Formula  Symmetry  System  Method  Result  expt.
Ga4PAs3  #115  Te atom occupying a P lattice site, on 1 of 4 sublattice sites  r2SCAN meta-GGA  calculated widest gap near the Fermi level 1.038 eV; calculated gap between filled and empty levels 0.000 eV  Ga4PAs3 (alloy, F-43m): band gap 1.72 eV (film, photoluminescence)
Cs4Au2AsSb  #38  neutral As-on-Sb antisite, supercell size: 32 atoms  r2SCAN0  calculated widest gap near the Fermi level 2.359 eV; calculated gap between filled and empty levels 2.359 eV  -
La2ZrO5  #63  -  HISS  calculated widest gap near the Fermi level 5.810 eV; calculated gap between filled and empty levels 5.810 eV  -
Rb4CuSi2O7  #2  -  HSE06 hybrid DFT  calculated widest gap near the Fermi level 3.675 eV; calculated gap between filled and empty levels 3.675 eV; largest spin moment on one atom 0.689 μB  -
MgZnSi2P4  #82  Au atom occupying a Zn lattice site, on 1 of 5 sublattice sites  r2SCAN meta-GGA  calculated widest gap near the Fermi level 0.989 eV; calculated gap between filled and empty levels 0.062 eV  -
3R beta-CuCNS  -  -  HSE06 hybrid DFT  calculated widest gap near the Fermi level 3.545 eV; calculated gap between filled and empty levels 3.545 eV  band gap 3.6 eV (beta, hexagonal (rhombohedral), powder, UV-visible absorption)
CaIrO3-type magnesium metagermanate  -  Sr atom occupying a Mg lattice site, on 1 of 6 sublattice sites  HISS  calculated widest gap near the Fermi level 5.616 eV; calculated gap between filled and empty levels 5.616 eV  undoped MgGeO3 (Pbca): optical gap 5.68 eV (polycrystal, 295 K, diffuse reflectance)
sodalite-type C4A3  -  S atom occupying an O lattice site (3-fold site), on 1 of 26 sublattice sites  HSE12s  calculated widest gap near the Fermi level 5.000 eV; calculated gap between filled and empty levels 5.000 eV  -
ZrP2O6F2  -  two-dimensional structure  HSE06 hybrid DFT  calculated widest gap near the Fermi level 6.102 eV; calculated gap between filled and empty levels 6.102 eV  -
InGaAl5P7  R3m  -  DFT-LDA  calculated widest gap near the Fermi level 1.027 eV; calculated gap between filled and empty levels 1.027 eV  -
SrAg2Te2  #139  neutral Ag-on-Sr antisite, supercell size: 25 atoms  SCAN+rVV10  calculated widest gap near the Fermi level 0.215 eV; calculated gap between filled and empty levels 0.000 eV  -
α-divanadium pentoxide  -  As atom occupying a vanadium lattice site, on 1 of 8 sublattice sites  optB88-vdW  calculated widest gap near the Fermi level 1.301 eV; calculated gap between filled and empty levels 1.301 eV  undoped V2O5 (orthorhombic Pmmn): optical gap 2.11 eV (powder, 300 K, UV-vis diffuse reflectance)